Simulation summary

According to SG4, Sc5Cu4Al (P4/mmm) (+3% uniaxial strain along [100]) has a cell volume per atom of 17.3 Å³ per atom.
According to HSE06 hybrid DFT, nickel diselenide (P3̄m1) (remark: doubtful: it includes the strain energy of another functional's geometry) has a formation energy from the elements of -0.30 eV atom⁻¹. Experimentally, NiSe2 (Pa-3) has a formation enthalpy of -108.9 kJ/mol (298 K, quoted from Gmelin's Handbook of Inorganic Chemistry).
At the SevenNet-l3i5 (machine-learned potential) level, Mg₂SbN₃ (C2/c) (remark: without LO-TO splitting) shows a highest phonon wavenumber at q = 0 (without LO–TO splitting) of 648 cm^-1.
According to rVV10, V₂WHf₂Se₁₀ (P3̄m1) has a B0 of 38 GPa.
According to PET-OMat-S (machine-learned potential), RuV₂ (I4/mmm) has a cell volume per atom of 13.4 Å³ per atom.
According to r2SCAN meta-GGA, MoIr5 (Cmmm) has a cell volume per atom of 14.5 Å³ per atom.
At the DD-RSH-CAM level, PdPbSe₂O₆ (C2/c) (in the BaPdSe₂O₆ lattice) shows a theoretical E_gap of 4.68 eV.
According to PBEsol+SOC, LiFe3C (Pm-3m) has a theoretical E_gap of 0.00 eV.
According to MGGAC, SrHOBr (P6₃mc) has a CBM effective mass of 0.40 m_e.
At the TM level, BaPbUCoO6 (P4/nmm) shows a max. atomic spin moment ms of 2.142 μB.
At the rev-vdW-DF2 level, RbH₂I (Pmmn) (remark: doubtful) shows a mean nearest-neighbour distance of 2.013 Å, a unit-cell parameter c of 8.532 Å and an average distance from the Rb site to its 2 nearest neighbors of 3.323 Å.
At the PET-OMAD-S (machine-learned potential) level, InGa3N2As2 (Cmm2) shows a min. optical phonon freq. at Γ (imag. as negative) of 84.27 cm^-1.
According to rVV10, tin selenide (R3̄m) has an elastic constant C44 of 16.47 GPa and a Hill-averaged Poisson ratio of 0.259. In experiments on SnSe (α, Pnma), the Poisson's ratio is 0.22.
According to PBEsol+DMFT, Ag₂Pt₉Cr (P4/mmm) has a largest screened d-shell local moment in the paramagnetic phase of 3.381 μB and a largest instantaneous d-shell moment m_inst of 3.649 μB.
According to DFT (PBEsol), Ag₂Ba₃P₄ (C2/m) (remark: doubtful) has a mean density of states in a window of roughly ±0.2 eV centred on EF of 0.338 states/eV per atom.
According to HSE06 hybrid DFT, GaScAg₄B₂S₈ (C2) has an average distance from the Sc site to its 4 nearest neighbors of 2.434 Å.
According to TM, CdAuBaGe₂ (I4̄m2) has a mean density of states in a window of roughly ±0.2 eV centred on EF of 0.283 states/eV per atom.
According to MACE-MPA-0+D3(BJ) (machine-learned potential), ZnAu₂SiSe₄ (Pmn2₁) (uniaxially strained by -1% along [001]) has a cell volume per atom of 23.0 Å³ per atom.
According to SCAN, Ge₃Bi₄ (P4̄3m) (under 2 GPa) has a cell volume per atom of 30.9 Å³ per atom.
At the r2SCAN meta-GGA level, AgYS₂ (C2/m) shows a formation energy from the elements of -1.57 eV atom⁻¹.
At the DFT (PBEsol) level, CoPt₄Fe₅ (P4/mmm) shows a formation energy from the elements of -0.15 eV atom⁻¹.
At the r2SCAN meta-GGA level, TiReS4 (P-3m1) (at 4 GPa) shows a mean density of states in a window of roughly ±0.4 eV centred on EF of 0.492 states/eV per atom, a spin polarization near EF of 31.11 % and a max. atomic spin moment ms of 0.552 μB.
According to HSE06 hybrid DFT, Ag2Mo2O7 (P-1) (-2% biaxial strain in the (100) plane) has a theoretical E_gap of 3.42 eV. Measurements on unstrained Ag2Mo2O7 (P-1) find a band gap of 2.63 eV (diffuse reflectance).
At the TASK level, aluminum monotelluride (Fm3̄m) shows a mean density of states in a window of roughly ±0.2 eV centred on EF of 0.396 states/eV per atom and an average vF of 10.66 10⁵ m/s.
According to r2SCAN meta-GGA, SrCu (R-3m) (+1.5% biaxial strain in the (0001) plane) has a cell length a of 4.357 Å, a unit-cell parameter c of 23.25 Å, a density ρ of 3.940 g/cc, a mean nearest-neighbour distance of 2.858 Å, a shortest center-to-vertex distance in the Sr coordination polyhedron of 3.200 Å and a longest Sr–neighbour distance in the first coordination sphere of 3.206 Å.
At the TPSS level, CoPtO3 (Cmmm) shows a magnetic moment of 0.38 μB per atom.
At the rMS-RPBEl level, AlCoNb (P6̄2m) shows a mean density of states in a window of roughly ±0.2 eV centred on EF of 0.625 states/eV per atom.
At the MACE-MPA-0 (machine-learned potential) level, TaGe (P6₃/mmc) shows a formation energy from the elements of -0.15 eV atom⁻¹.
At the DFT-LDA level, RhCo₄ (I4/m) (under 4 GPa) shows a magnetic moment of 1.20 μB per atom.
According to HSE06+D3, C₃₀H₁₂O₄ (P1̄) (under 6 GPa) has a cell volume per atom of 7.9 Å³ per atom. As measured, C30H12O4 (P-1) at ambient pressure has a volume of 9.64 Å³/atom (100 K, diffraction).
At the TPSS level, BiSnCaBaO₆ (F4̄3m) (under 12 GPa) shows a mean density of states in a window of roughly ±0.2 eV centred on EF of 0.103 states/eV per atom.
At the DFT (PBEsol) level, Mg2Ni3Si (R-3m) (-3% uniaxial strain along [0001]) shows a mean density of states in a window of roughly ±0.2 eV centred on EF of 0.350 states/eV per atom, a strain energy of 9.335 meV/atom and a σ (uniaxial, tension positive) of -7.747 GPa.